Ti2GaC MAX phase, neutral Ga vacancy (V_Ga), 32-atom cell
functional: vdW-DF-cx
density of states within about 0.4 eV of the Fermi energy: 0.468 states/eV per atom

LiSc2Pt (1 1 0) surface in Fm-3m, no. 225, 4.6 Å film
functional: PBEsol
density of states within about 0.2 eV of the Fermi energy: 1.350 states/eV per atom

ordered Hf0.5Ti0.5C in R-3m, no. 166, O atom occupying a C lattice site (O_C), 1 in 14
functional: r2SCAN
a-axis lattice constant: 3.179 Å
cell length c: 15.52 Å
average distance from the dopant site to its 6 nearest neighbors: 2.308 Å
per-atom volume change ΔV/V0: -0.127 %

CaCo4O8 in R-3m, no. 166, F atom occupying an O lattice site (F_O) (site 2 of 2), 1 in 16
functional: PBE
a-axis lattice constant: 5.663 Å
cell length c: 16.35 Å
average distance from the dopant site to its 3 nearest neighbors: 2.011 Å
per-atom volume change ΔV/V0: 0.208 %

ZrSnS2Se2 in Pm
functional: optB88-vdW
remark: doubtful: it includes the strain energy of another functional's geometry
ΔEf: -1.00 eV per atom

Sc4InAlN6 in C2/m, no. 12
functional: r2SCAN
a-axis lattice constant: 16.24 Å
b lattice parameter: 3.167 Å
cell length c: 5.492 Å
mass density: 5.060 g/cm3
⟨dNN⟩: 2.184 Å
average bond length from In to its 6 closest atoms: 2.270 Å

α-Al, neutral O at an interstitial site (O_i), 27-atom cell
functional: LDA
density of states within about 0.4 eV of the Fermi energy: 0.382 states/eV per atom

HfS2 in P63/mmc, no. 194, free-standing 2D crystal, 1 layer
functional: PBEsol
theoretical energy gap: 0.92 eV
observed: bulk HfS2 (P-3m1): band gap 1.96 eV (indirect)

ordered Mg0.5Cd0.5Te in P3m1, no. 156
functional: HSEsol
theoretical largest energy gap near the Fermi level: 2.062 eV
theoretical HOMO-LUMO gap: 2.062 eV

SnHfGeSiO8 in Pmmm, no. 47
functional: r2SCAN
theoretical energy gap: 2.12 eV

CdIn2 in C2/m, no. 12
functional: PET-OMAD-S (machine-learned potential)
remark: doubtful: it relaxed to a cell whose proportions differ from the given one's by over 8%
C44: 2.87 GPa
Poisson's ratio νH in the Hill approximation: 0.460
longitudinal acoustic velocity (polycrystalline average): 2.450 km/s
speed of sound (shear waves, polycrystal): 0.665 km/s
θD from the mean sound velocity: 78.11 K

ordered Al0.25In0.75GaO3 in P-3m1, no. 164
functional: HSE06@PBE
theoretical energy gap: 3.13 eV

CdMnS2 in R3m, no. 160, neutral Cd vacancy (V_Cd), 28-atom cell, from the pure elements
functional: PBEsol
formation enthalpy: 2.02 eV

ordered Cd0.5Hg0.5S0.5Se0.5 in P3m1, no. 156
functional: PET-MAD-S 1.6 (machine-learned potential)
bulk modulus K: 52 GPa

PbHgTe2 in R3m, no. 160, free-standing 2D crystal, 3 layers
functional: SCAN
remark: doubtful: the gap is so narrow that the bands may be inverted
hole conductivity effective mass (directional harmonic mean): 0.546 mₑ

CdZnO2 in R3m
functional: MACE-MPA-0+D3(BJ) (machine-learned potential)
V/N: 14.2 Å^3/atom

TlGaPAs in R3m, no. 160, neutral H at an interstitial site (H_i), 28-atom cell, from the pure elements
functional: PET-OMAD-S (machine-learned potential)
formation enthalpy: 0.61 eV

Nb4VSe8 in P63/mmc
functional: r2SCAN
ΔEf: -1.09 eV per atom

fluorite-type CoSi2 (1 1 1) surface in Fm-3m, no. 225, 6.1 Å film
functional: PBEsol
remark: doubtful: it includes the strain energy of another functional's geometry
specific surface energy: 1.67 J/m2

Sc2AlN3 in Immm, (001) surface, 9.2 Å film
functional: PBE
theoretical energy gap: 0.96 eV

α-As, free-standing 2D crystal, 4 layers
functional: PBEsol+D3(BJ)
remark: doubtful
WF: 4.38 eV
observed: As (R-3m): work function 4.79 eV (photoelectric)

In2SeS in Cm
functional: r2SCAN+rVV10
theoretical lowest direct bandgap: 1.019 eV

zinc-blende CuCl (1 1 0) surface in F-43m, no. 216, 16.8 Å film
functional: PBEsol
remark: doubtful: the cells may differ in a second way, such as a distortion that only some of them made, so their differences needn't come from the stated change
⟨dNN⟩: 2.245 Å
z_max − z_min of the slab's atomic positions: 15.72 Å
minimum nearest-neighbour distance: 2.214 Å

TiNbC in P3m1, no. 156
functional: PET-MAD-S 1.6 (machine-learned potential)
remark: doubtful: the cell is unstable against strain in DFT
bulk modulus K: 166 GPa

Li4Ag2PbBi in R3m, no. 160
functional: LDA
density of states within about 0.4 eV of the Fermi energy: 0.199 states/eV per atom

Bi4Sb2Te9 in C2/m, no. 12, free-standing 2D crystal, 2 layers
functional: PBE+D3(BJ)
theoretical energy gap: 0.49 eV

CaZnF4 (0 0 1) surface in I41/a, no. 88, 8.4 Å film
functional: LDA
theoretical energy gap: 4.77 eV

MgCd2ZnSO3 in Pm, no. 6
functional: MACE-MPA-0 (machine-learned potential)
arithmetic mean of the Voigt and Reuss shear moduli: 17.58 GPa
VRH Young's modulus: 47.21 GPa
maximum phonon frequency at Γ (simulation cell): 486.0 cm^-1
MgCd2ZnO4–MgCd2ZnS4 mixing energy (Amm2 endmembers as reference): 79.98 meV atom⁻¹
Poisson's ratio νH in the Hill approximation: 0.343
longitudinal acoustic velocity (polycrystalline average): 3.917 km/s

ordered Hf0.75Zr0.25O2 in I-42m, no. 121, neutral H at an interstitial site (H_i), 24-atom cell, from the pure elements
functional: PBE
formation enthalpy: 2.88 eV

diamond cubic Si in Fd-3m
functional: PBE
V/N: 20.4 Å^3/atom
observed: volume 20.02 Å³/atom (298 K, diffraction)

BiSbSeSTe, sheet
functional: r2SCAN
IP: 6.00 eV

CrOCl, free-standing 2D crystal
functional: PBEsol
maximum local spin moment: 2.376 μ_B